DFT results

Calculations on BaIO2Sc (Cmcm) with HSE06 yield a computed band gap of 4.2 eV.

Calculations on FeSe (Cmme) with LAK yield a computed band gap of 0.2 eV.

With WC, we obtain for C2N3Ti5 (R-3m) a computed band gap of 0.0 eV.

Calculations on defect chalcopyrite CdGa2Se4 (I-4) with HSE06@PBE yield a computed band gap of 2.3 eV. In the lab, it shows a band gap of 2.43 eV.

Calculations on ordered Mg0.25Zn0.75O (P3m1) (ε_biax = -3.6% in the (0001) plane, all other strains zero) with PBE+D3(BJ) yield a computed band gap of 1.5 eV. Experiment gives Mg0.25Zn0.75O (alloy, P63mc) a band gap of 3.83 eV (film, optical absorption).

Calculations on GaAlPSb (P3m1) (+3.38% shear strain between [1-100] and [0001]) with HSE06 (remark: doubtful: the step to a band edge, which was taken from another method's bands, may not hold here) yield a computed band gap of 0.0 eV.

With HSE06@PBE, we obtain for ordered Al2Mg0.5Zn0.5O4 (F-43m) ((111)-plane biaxial strain: +2%) a computed band gap of 5.7 eV.

With PBEsol, we obtain for ZrTi3O8 (Cmmm) a computed band gap of 1.9 eV.

Calculations on ordered W0.5Mo0.5S2 (Pm) with rev-vdW-DF2 yield a computed band gap of 0.0 eV. In the lab, W0.5Mo0.5S2 (alloy, P63/mmc) shows a band gap of 1.4 eV (photoluminescence at ambient conditions).

With HSE06@PBE, we obtain for K3O8Ta (I-42m) (ε_biax = +1.5% in the (001) plane, all other strains zero) a computed band gap of 5.6 eV.

With HSE06@PBE, we obtain for Hf3ZrO8 (Pmm2) (+1.6% biaxial strain in the (100) plane) a computed band gap of 6.3 eV.

Calculations on ordered Ga0.5Al0.5As0.5Sb0.5 (Pmm2) (uniaxial [100] strain of -1%) with PBE+D3(BJ) (remark: doubtful: the gap is so narrow that the bands may be crossed or inverted) yield a computed band gap of 0.1 eV.

With PBEsol, we obtain for a sheet of CdPb3O4 (+0.8% biaxial strain in its plane) a computed band gap of 1.5 eV.

With r2SCAN, we obtain for BiCsF4 (R-3m) (+2.25% shear deformation between [0001] and [1-100]) a computed band gap of 5.1 eV.

Calculations on 4H-SiC (P63mc) (-0.8% biaxial strain in the (0001) plane) with GFN1-xTB (tight binding) yield a computed band gap of 2.4 eV. In the lab, unstrained SiC (4H, P63mc) shows a band gap of 3.26 eV (300 K).

Calculations on Ruddlesden-Popper Fe2O6Sr3 ((110)-plane biaxial strain: -2.4%) with PBE yield a computed band gap of 0.0 eV.